Calculations on Li5AgCu4 (Cmmm) (-2.25% uniaxial strain along [100]) with HSE06 (remark: without LO-TO splitting) yield an ω_max(Γ) of 433 1/cm.
Calculations on Nowotny–Juza LiZnP (-3% equibiaxial strain in (111), other strain components zero) with GGA-PBEsol (remark: without LO-TO splitting) yield an ω_max(Γ) of 420 1/cm. In the lab, unstrained LiZnP (F-43m) shows a highest zone-centre phonon of 363 cm⁻¹ (Raman scattering).
Calculations on Al3BN2Sb2 (P3m1) with HISS (remark: without LO-TO splitting) yield an ω_max(Γ) of 1029 1/cm.
With r²SCAN, we obtain for tetragonal CaZn4Se5 (I-4m2) (remark: without LO-TO splitting) an ω_max(Γ) of 287 1/cm.
With GGA-PBEsol, we obtain for Rb2Li2ThO4 (C2/m) (remark: without LO-TO splitting) an ω_max(Γ) of 559 1/cm.
With HSE06, we obtain for orthorhombic Fr2CuAgO4 (Amm2) (+1% [100] uniaxial strain) (remark: without LO-TO splitting) an ω_max(Γ) of 648 1/cm.
With PET-MAD-S 1.6 (machine-learned potential), we obtain for rhombohedral KMg4Sb3 (R-3m) (remark: without LO-TO splitting) an ω_max(Γ) of 307 1/cm.
Calculations on HfCu2 (P6/mmm) (+2.25% biaxial strain in the (0001) plane) with HSE06 (remark: without LO-TO splitting) yield an ω_max(Γ) of 202 1/cm.